Computed values

[r²SCAN+rVV10] MgZnS₂ [R3m, #160]: computed E_g^dir = 2.990 eV
[SevenNet-0 (machine-learned potential)] Sc2InF7 [Cmmm]: E_form = -3.47 eV/atom
[DFT (PBEsol)] GaB4N3P2 [Imm2]: frequency of the lowest Γ-point optical mode (negative values denote imaginary frequencies) = 176.4 cm^-1
[PET-OMat-S (machine-learned potential)] Ta₂MnFeRu₄ [I4/mmm, #139] (remark: doubtful: the cell and its end members may not have kept one structure): alloy formation enthalpy from the P4/mmm parent compounds TaMnRu₂ and TaFeRu₂ = -12.32 meV atom⁻¹
[OFR2] LiCaRuGa3 [R3m], +1.5% biaxial strain in the (0001) plane, other dimensions held: DOS within ~0.2 eV of E_F = 0.633 states/eV per atom
[r2SCAN meta-GGA] Sc₄GaAl₃N₈ [R3m, #160]: reciprocal of the direction-averaged inverse hole effective mass = 0.547 m0
[SG4] CuScSe₂ [I4̄2d, #122]: V/N = 23.5 Å³/atom
[DFT (PBEsol)] Ti₄Pd₃PtGe₄ [P4̄3m, #215]: E_form = -0.72 eV/atom
[r2SCAN meta-GGA] RhNi₂Al₃ [P4/mmm, #123]: computed electronic band gap = 0.00 eV
[HSE06 hybrid DFT] CsErS₂ [R3̄m, #166]: V/N = 28.7 Å³/atom
[HSE06 hybrid DFT] NaZnSb [P6₃/mmc, #194]: electron effective mass m* = 0.10 m0
[r2SCAN meta-GGA] Ga₃AlSbAs₃ [Pmm2, #25]: electron effective mass m* = 0.06 m0
[DFT (PBEsol)] In₅GaAl₂O₁₂ [P1, #1]: V/N = 11.5 Å³/atom
[rev-vdW-DF2] 3R-MoS₂, P = 2 GPa: V/N = 17.1 Å³/atom [expt.: MoS2 (R3m) at ambient pressure: volume = 17.61 Å³/atom (diffraction)]
[Stillinger-Weber (force field)] CdHg2Te2Se [Cmc21]: θ_D from elastic constants = 164.9 K
[r²SCAN+D3(BJ)] Ba2SrRuO6 [I4/m] (remark: not the ground state): net magnetization = 0.20 μB/atom
[PET-OMAD-S (machine-learned potential)] LiZrPdAl [F4̄3m, #216]: E_form = -0.61 eV/atom
[PET-OMat-S+D3(BJ) (machine-learned potential)] PbF4 [I4/mmm], +1.5% biaxial strain in the (001) plane, other dimensions held: strain energy = 4.299 meV atom⁻¹, mean biaxial stress (tension positive) = 2.863 GPa
[DFT (PBEsol)] MgIr₂Ga [P4/mmm, #123]: frequency of the lowest Γ-point optical mode (negative values denote imaginary frequencies) = 84.77 cm^-1
[DFT (PBEsol)] Cs₂HgSe [Fm3̄m, #225]: V/N = 37.8 Å³/atom
[DFT-LDA] B2 CoGa, uniaxial strain ε = +1% along [001]: V/N = 11.2 Å³/atom [expt.: unstrained CoGa (Pm-3m): volume = 11.92 Å³/atom (diffraction)]
[r2SCAN meta-GGA] Al₂NP [Cm, #8], uniaxial strain ε = -1% along [100]: distance from P to its farthest first-shell neighbor = 2.352 Å, mean lateral strain ε_lat = 0.220 %
[DFT (PBEsol)] MAX-phase Nb₂GaC: V/N = 14.2 Å³/atom
[r2SCAN meta-GGA] Na₂CdO₂ [I4/mmm, #139]: electron effective mass m* = 0.52 m0